DFT results

r²SCAN predicts that ZrPdTe (P4/nmm) has a volume of 22 Å3/atom.

r²SCAN predicts that Sr2Ca7N6 (Cm) has a net spin moment of 0.0 μB/atom.

r²SCAN predicts that MnFe3N5 (P3m1) has a volume of 10 Å3/atom.

r2SCAN+rVV10 predicts that NbReO6 (P21) has a net spin moment of 0.0 μB/atom.

RPBE gives the (001) surface of In3Se4S (Cm) an adsorption energy of COOH calculated with the RPBE functional of 0.10 eV.

r2SCAN+rVV10 gives Cu7Li9Te8 (F-43m) a formation energy per atom of -0.7 eV/atom.

r2SCAN+rVV10 predicts that InPbCl3 (Pnma) has a net spin moment of 0.0 μB/atom.

Experimentally, Ta2Hg2O7 (Fd-3m) has a band gap of 1.8 eV. HSE predicts that Ta2Hg2O7 (C2/c) has a calculated direct band gap of 2.82 eV, a calculated E_gap with SO coupling of 2.73 eV, a D_calc of 10.14 g/cm³ and a formation energy with respect to competing phases of 27 meV atom⁻¹.

r²SCAN predicts that FeNiGa (P-3m1) has a net spin moment of 1.0 μB/atom.

r²SCAN gives the (10-12) surface of ZnZr4N3 (P63/mmc) an E_vac − EF of 3.0 eV.

a hybrid's calculation of manganese's light (HSE06 ΔSCF on r2SCAN+U's structure, scaled to measurement) gives Zn2SCl2 (I-4m2) a Mn²⁺ photoluminescence (PL) energy of 2.21 eV.

r²SCAN predicts that AgMgAuHfO4 (Pmma) has an incompressibility of 136 GPa.

r²SCAN gives the (011) surface of W6NbMnSr24N32 (Cm) (no spin) (remark: may be polar) an E_surf of 0.7 J/m2.

r²SCAN gives Re5WZr3 (R-3m) a volume of 18 Å3/atom.

r2SCAN+rVV10 predicts that cubic arsenic(III) oxide has a lattice energy UL of 132.9 kJ/mol.

r²SCAN predicts that Eu3GaO (Imma) has a net spin moment of 0.0 μB/atom.

r²SCAN gives MgDy2SiO6 (P21/c) (remark: 4f levels left out) a calculated energy band gap of 6.4 eV.

Experiment gives SrSiO3 (C2/c) a volume of 14.87 Å³/atom (293 K, diffraction). r²SCAN predicts that delta′-SrSiO3 (P21/c) has a volume of 14 Å3/atom.

r²SCAN gives BePd2Li2 (I4/mmm) an incompressibility of 50 GPa.

r²SCAN predicts that Ni3Ga3Ge2 (R3m) has a formation energy per atom of -0.3 eV/atom.

r2SCAN+rVV10 predicts that Sc5SeS4 (R-3m) has a D_calc of 3.98 g/cm³, a formation energy with respect to competing phases of 33 meV atom⁻¹, a cohesive energy of 5.70 eV/atom and a density of states at the Fermi level of 0.57 per eV per atom.

PBEsol ΔSCF, scaled to measurement gives Al8Y9Sr7Ba8O39N (Pm) (site: Y1) an estimated lowest 4f→5d absorption energy of Ce³⁺ of 2.52 eV.

r2SCAN+rVV10 predicts that Hf2CaSrO6 (P42mc) has a D_calc of 7.36 g/cm³, a formation energy with respect to competing phases of 6 meV atom⁻¹ and a cohesive energy of 7.17 eV/atom.

HSE predicts that Y2Mn2O7 (Fd-3m) has a calculated energy band gap of 2.7 eV.

r2SCAN+rVV10 gives K4IrCuSn9 (Fmm2) an incompressibility of 16 GPa.

r2SCAN, against HSE06's band edges gives an interstitial hydrogen atom (H_i) in boron monophosphide (R3m) a depth of the donor charge transition level from the CBM of 1.04 eV, an acceptor energy level EA measured from the top of the valence band of 1.03 eV, a trap depth of the deepest defect level, relative to the nearest band edge of 1.03 eV and a formation energy of interstitial H⁺ with the Fermi level at the valence band maximum of 2.38 eV.

r2SCAN+rVV10 gives Li2NdCuOSeS (Pmmn) a volume of 16 Å3/atom.

r²SCAN gives the (001) surface of W2ZnSrNa8N8 (C2) (remark: perhaps lowered by a distortion) an E_surf of 0.8 J/m2.

HSE gives CaSr2ONF (Imm2) a calculated direct band gap of 2.64 eV and a calculated E_gap with SO coupling of 2.61 eV.

r2SCAN+rVV10 predicts that In8Cs7Sb8As3Te (P21) has a surface energy weighted by Wulff facet area fractions of 0.38 J/m2 and an equilibrium crystal shape (ECS) flatness of 1.33.

r²SCAN predicts that the (10-14) surface of CoGaAl2O6 (R3) (no spin) (remark: may be polar) has an E_surf of 2.2 J/m2.

r²SCAN gives Zn2Ir5SiB2 (P4/mbm) an incompressibility of 278 GPa.